## PbSnS2 (#26)
HSE06@PBE results
computed direct gap Eg,dir: 1.453 eV

## β-quartz SiO2
GW (G0W0@PBE) results
computed direct gap Eg,dir: 8.854 eV
experimental value: SiO2 (P42/mnm): optical gap 8.75 eV (single crystal, 290 K, optical absorption threshold)